First-principles data

As measured, TiB (Pnma) has a = 6.12, b = 3.06, c = 4.56 Å (diffraction, on the paper's own axes). Calculations on FeB-type TiB with HSE06 yield a unit cell dimension a of 6.083 angstrom, a cell length b of 3.035 angstrom and a length of lattice vector c of 4.528 angstrom.
In the lab, Cr2SiO4 (Fddd) shows a = 5.7, b = 9.585, c = 11.165 Å (diffraction, on the paper's own axes). Calculations on Cr₂SiO₄ (Fddd, No. 70) with r2SCAN yield a unit cell dimension a of 5.688 angstrom, a cell length b of 9.652 angstrom and a length of lattice vector c of 11.110 angstrom.
When FeSe (P4/nmm) is measured, a = 3.769, c = 5.516 Å (powder, 300 K, synchrotron X-ray diffraction). With BLYP, we obtain for β-FeSe (P4/nmm) (remark: it relaxed far from the starting structure) a unit cell dimension a of 3.859 angstrom and a length of lattice vector c of 12.250 angstrom.
In experiments on Zr3N4 (I-43d), a = 6.74 Å (cubic (c-Zr3N4)). With HSE06+D3, we obtain for c-Zr3N4 (I-43d) a unit cell dimension a of 6.660 angstrom.
With revPBE, we obtain for inverse spinel Ga₂CoO₄ (Imma, No. 74) a unit cell dimension a of 5.846 angstrom, a cell length b of 6.049 angstrom and a length of lattice vector c of 8.547 angstrom.
As measured, Sn3CdCs2Se8 (P212121) has a = 7.934, b = 12.734, c = 18.539 Å (293 K, diffraction, on the paper's own axes). With HSEsol, we obtain for Sn₃CdCs₂Se₈ (P2₁2₁2₁, No. 19) a unit cell dimension a of 7.962 angstrom, a cell length b of 12.874 angstrom and a length of lattice vector c of 18.471 angstrom.
Experimentally, GdFe3(BO3)4 (R32) has a = 9.52, c = 7.544 Å (297 K, diffraction). With r2SCAN, we obtain for GdFe3(BO3)4 (R32) a unit cell dimension a of 9.565 angstrom and a length of lattice vector c of 7.582 angstrom.
In experiments on LuB2 (P6/mmm), a = 3.246, c = 3.704 Å (hexagonal). Calculations on AlB2-type LuB₂ (P6/mmm, No. 191) with PBE+D3 yield a unit cell dimension a of 3.206 angstrom and a length of lattice vector c of 3.663 angstrom.
In the lab, TiNi (Pm-3m) shows a = 3.01 Å (B2, approximate value, 50 at.% Ni). With PBE+D3, we obtain for B2 TiNi (Pm-3m) a unit cell dimension a of 2.970 angstrom.
Experiment gives Sr2V3O18Se5 (Pnma) a = 16.921, b = 10.644, c = 9.059 Å (293 K, diffraction, on the paper's own axes). Calculations on Sr₂V₃O₁₈Se₅ (Pnma, No. 62) with PBE0 yield a unit cell dimension a of 17.069 angstrom, a cell length b of 10.679 angstrom and a length of lattice vector c of 9.094 angstrom.
As measured, CrOCl (Pmmn) has a = 3.179 Å (on the paper's own axes). With PBEsol, we obtain for CrOCl (Pmmn, No. 59) a unit cell dimension a of 3.129 angstrom, a cell length b of 3.843 angstrom and a length of lattice vector c of 8.189 angstrom.
Experimentally, AlOCl (Pmmn) has a = 3.61, b = 3.62, c = 7.67 Å (diffraction, on the paper's own axes). Calculations on AlOCl (Pmmn, No. 59) with r2SCAN+D3 yield a unit cell dimension a of 3.139 angstrom, a cell length b of 3.611 angstrom and a length of lattice vector c of 7.795 angstrom.
Measurements on PtSe2 (P-3m1) find a = 3.72, c = 5.06 Å (CdI2 type (C6)). Calculations on PtSe₂ (P3̄m1, No. 164) with HSE06+D3 yield a unit cell dimension a of 3.717 angstrom and a length of lattice vector c of 4.782 angstrom.
Experiment gives Hg2Pt (P4/mmm) a = 4.687, c = 2.913 Å (diffraction). With r2SCAN+D3, we obtain for Hg₂Pt (P4/mmm, No. 123) a unit cell dimension a of 4.729 angstrom and a length of lattice vector c of 2.946 angstrom.
As measured, PbB4O7 (Pmn21) has a = 10.86, b = 4.463, c = 4.251 Å (293 K, diffraction, on the paper's own axes). Calculations on PbB₄O₇ (Pmn2₁, No. 31) with SCAN yield a unit cell dimension a of 10.832 angstrom, a cell length b of 4.448 angstrom and a length of lattice vector c of 4.243 angstrom.
Measurements on Na2Se (Fm-3m) find a = 6.809 Å (antifluorite). With AM05, we obtain for antifluorite Na2Se (Fm-3m) a unit cell dimension a of 6.829 angstrom.